DFT results

CdCl2, freestanding sheet; DFT-HSE06; calculated smallest direct gap: 5.292 eV
Na2TaNbO6 (R3); DFT-PBEsol; calculated smallest direct gap: 4.319 eV
MoS3TeW (P3m1); DFT-HSE06; calculated smallest direct gap: 1.132 eV
Pb3ZrTi2O9 (P4/mmm); PBEsol0; calculated smallest direct gap: 3.722 eV
Al5Ga3N8 (P-4), -1.2% biaxial strain in the (100) plane; PBE+D3(BJ); calculated smallest direct gap: 3.113 eV
Hf2S6Ti, freestanding sheet; GLLB-SC; calculated smallest direct gap: 1.350 eV
Al2SSe (P-6m2); PBE+D3(BJ); calculated smallest direct gap: 2.332 eV
W3TeO12 (Cm), at 5 GPa; DFT (LDA); calculated smallest direct gap: 1.174 eV
Se (P3121); DFT-HSE06; calculated smallest direct gap: 1.151 eV [observed: smallest direct gap 1.95 eV (at an unstated temperature)]
AlGa2InP4 (P-4m2), +1.5% uniaxial strain along [001]; HSE06@PBE; calculated smallest direct gap: 2.202 eV
Al2GaN4Sc (P3m1), -1.5% biaxial strain in the (0001) plane; GLLB-SC; calculated smallest direct gap: 4.982 eV
cubic Br3PbRb (Pm-3m), on the lattice of CsPbBr3; HSE06@PBE; calculated smallest direct gap: 2.161 eV